Simulation summary

hexagonal LaYRh6Ga4 [P6/mmm]
functional: r2SCAN
remark: doubtful
density of states within about 0.4 eV of the Fermi level: 0.510 states/eV per atom

PbSiGe2 [P3m1]
functional: r2SCAN+D3(BJ)
calculated band gap: 0.0 eV

La4O3S3 [P2/m]
functional: PBEsol
mean electron mass: 0.75 electron masses

1T-HfSe2
functional: PBE+D3(BJ)
remark: without LO-TO splitting
top optical phonon: 219 cm⁻¹

TaNbW2S8 [P1]
functional: PBE+D3(BJ)
remark: doubtful: it relaxed to a cell whose proportions differ from the given one's by over 8%
energy of formation: -1.1 eV per atom

KBe2BO3F2 [R32], started as R32
functional: LDA
remark: doubtful: it includes the strain energy of another functional's geometry
energy relative to the R-3c structure: 0.04 meV/atom

tetragonal YAg2 [I4/mmm]
functional: PET-OMAD-S (machine-learned potential)
volume: 20 Å³ per atom

trigonal Y2Ge2O5 [P-3m1]
functional: HSE06
calculated band gap: 1.3 eV

tetragonal Cs2LiGaI6 [P4/mmm]
functional: PET-MAD-S 1.6 (machine-learned potential)
remark: without LO-TO splitting
top optical phonon: 209 cm⁻¹

tetragonal TiTaCN [P4/mmm]
functional: PBE
resistivity times mean free path, ρλ (mean over directions): 7.177 10⁻¹⁶ Ω m²
resistivity times mean free path, ρλ (in the basal plane): 7.248 10⁻¹⁶ Ω m²
resistivity times mean free path, ρλ (along c): 7.040 10⁻¹⁶ Ω m²
Poisson's ratio (Hill average): 0.234
longitudinal speed of sound in a polycrystal: 7.429 km/s
transverse speed of sound in a polycrystal: 4.379 km/s

orthorhombic InS [Pnnm]
functional: PBEsol
remark: doubtful: it relaxed to a cell whose proportions differ from the given one's by over 8%
volume: 23 Å³ per atom
measured: volume = 23.29 Å³/atom (diffraction)

monoclinic ordered Hf0.25Zr0.25Ti0.5O2 [Pm], uniaxially strained by +3% along [010]
functional: LDA
calculated band gap: 2.8 eV

rhombohedral LiCoMn3O8 [R-3m]
functional: PBE+U
calculated gap between filled and empty bands at the mesh's k-points, which can be wider than the band gap (0 if under 0.1 eV): 1.94 eV

ε-FeSi-type NiSi, (001) biaxial strain, ε = -1.6%
functional: PBE
density: 6.302 g/cm³
mean distance to the nearest neighbour: 2.361 Å
shortest distance from Ni to its first shell of neighbours: 2.361 Å
longest distance from Ni to its first shell of neighbours: 2.472 Å
strain normal to the (001) plane: 2.398 %
measured: unstrained NiSi (orthorhombic, Pnma): density = 5.97 g/cm³ (calculated from X-ray lattice constants)

In8P7As [Cm]
functional: HSE06@PBE
calculated band gap: 1.1 eV

perovskite KMgF3 [Pm-3m]
functional: GW (G0W0 from PBE)
calculated smallest direct gap: 11.63 eV